Simulation summary

Compound  Symmetry  System  Theory  Mean atomic volume [A^3/atom]  expt.
CdSiAs2  Fdd2  -  PET-OMat-S (machine-learned potential)  24.8  -
Y4SeS2  #166  -  rVV10  24.5  -
Al8N2P4SbAs  #42  +3% uniaxial strain parallel to [001]  DFT (PBEsol)  18.6  -
Ag3CuSe2  #166  -  DFT (PBEsol)  27.0  -
VSi2  #62  -  DFT-LDA  13.0  VSi2 (P6422): volume 12.82 Å³/atom (diffraction)
Mg3ZnGa2P2N8  P1  -  PET-OMat-S (machine-learned potential)  11.2  -
Ti3SbO2  #164  -  LDA+U  12.4  -
Ga3AlPSb3  R3m  -0.5% biaxial strain in the (0001) plane  r2SCAN meta-GGA  26.6  -
LaNbO4  #141  -  DFT (PBEsol)  16.2  LaNbO4 (C2/c): volume 13.85 Å³/atom (diffraction)
TaMo8  #139  -  DFT (PBEsol)  15.6  -
ScTa5  #8  under 1 GPa pressure  r2SCAN meta-GGA  18.8  -
Cd5S2Se2Te  #1  ordered Cm structure with 58% unlike-atom pairs  MACE-MPA-0 (machine-learned potential)  23.7  -
C10H22MnN4O16P4  P-1  -  vdW-DF-C09  8.8  volume 9.59 Å³/atom (291 K, diffraction)
Sc6Cu2ZnAg3  #107  -  r2SCAN meta-GGA  18.7  -
Eu2O2Se  P-3m1  +3% uniaxial strain along [11-20]  DFT (PBEsol)  18.2  -
C18H10S4  #2  under 2 GPa pressure  r2SCAN+D3(BJ)  10.6  -
Ti5Co6Cu  #71  -  HSE06 hybrid DFT  12.3  -
TiSiC2  #160  ordered R3m structure with 38% unlike-atom pairs  PET-OMAD-S (machine-learned potential)  11.6  -
CuSn2  #225  -  r2SCAN meta-GGA  22.1  -
corundum-type Mg4Ta2O9  -  (0001) biaxial strain, ε = +1.5%  MACE-MPA-0 (machine-learned potential)  11.4  unstrained Mg4Ta2O9 (P-3c1): volume 10.82 Å³/atom (diffraction)
WMo11  #71  -  DFT (PBEsol)  15.4  -
Ni3AuCu2Sn2  #38  +2% uniaxial strain parallel to [001]  r2SCAN meta-GGA  14.2  -
C6H4ClNO2  #1  under 6 GPa pressure  r2SCAN+D3(BJ)  8.7  C6H4ClNO2 (P1) at ambient pressure: volume 11.08 Å³/atom (90 K, diffraction)
Sr2ZrBiO6  #14  +0.75% uniaxial strain parallel to [010]  DFT (PBEsol)  14.6  -
LaIrCoSi2  I-4m2  -  r2SCAN meta-GGA  16.9  -
HfNi6Sb  P4/mmm  -  r2SCAN meta-GGA  12.6  -
Sb2STe2  #8  under 1.5 GPa pressure  DFT-LDA  26.6  -
V2Pt2S6TeSe  P1  spins ferromagnetic  HSE06+D3(BJ)  18.3  -
MgZn6S6Se  #160  (0001) biaxial strain, ε = -2%  r2SCAN meta-GGA  19.8  -
Al6Te2Se3S  #156  (0001) biaxial strain, ε = +2%  PET-OMAD-S+D3(BJ) (machine-learned potential)  25.2  -
TiMoPbC  P63mc  -  r2SCAN+SOC  15.5  -
In2Al5P5Sb2  #160  -3% uniaxial strain parallel to [11-20]  HSE06 hybrid DFT  23.9  -